Simulation summary

According to PBEsol, FeRh4Si2 (R-3m) has a minority-spin electron-phonon coupling constant λ of 0.053 and a transport e-ph coupling strength of minority-spin electrons of 0.047.
At the r2SCAN+U level, Ni2O8P2Sr (P-1) (at T = 300 K) shows a median heat-carrier MFP of 24 nm, a median speed of heat-carrying phonons of 3.1 km s⁻¹ and a median relaxation time of heat-carrying phonons of 6.4 ps.
At the r2SCAN level, BaF10Zr2 (C2/c) shows a Ba-projected mean phonon frequency of 91 cm^-1, a Zr-projected mean phonon frequency of 249 cm^-1 and a F-projected mean phonon frequency of 289 cm^-1.
According to r2SCAN+rVV10, CeClTe (P4/nmm) (at T = 300 K) has an ω at 50% κph accumulation of 66 cm^-1 and an ω at 90% κph accumulation of 178 cm^-1.
At the r2SCAN level, titanite-type AlCaFO4Si shows a phonon free energy Fph(50 K) of 86 meV per atom, a phonon free energy Fph(100 K) of 85 meV per atom, a phonon free energy Fph(200 K) of 79 meV per atom, a phonon free energy Fph(298 K) of 68 meV per atom, a phonon free energy Fph(600 K) of 0.0 meV per atom and a phonon free energy Fph(1000 K) of -143 meV per atom.
At the r2SCAN level, BaRu6O12 (P4/n) (at 300 K) (remark: metallic, and in good metals electrons carry most of the heat; the lattice part leaves out scattering by electrons, so may be too high) shows a lattice thermal conductivity κL of an individual 100 nm crystallite along the a axis of 2.4 W/(m K), a lattice thermal conductivity along the b axis within a single 100 nm grain of 2.4 W/(m K) and a lattice thermal conductivity along the c axis within a single 100 nm grain of 7.2 W/(m K).
When BN (F-43m) is measured, the volume is 5.91 Å³/atom (diffraction). At the r2SCAN+rVV10 level, BN (Fmm2) shows a cell volume per atom of 8.9 A^3/atom.
According to r2SCAN, disodium peroxide (Na2O2) (P-62m) has a phonon cut-off frequency ν_max of 863 cm^-1, a phonon band center of 290 cm^-1, a first-moment Debye temperature of 557 K, a largest phonon band gap of 370 cm^-1, a zero-point energy (ZPE) of 54.0 meV per atom and a cV(298 K) of 1.07 kJ/(kg K).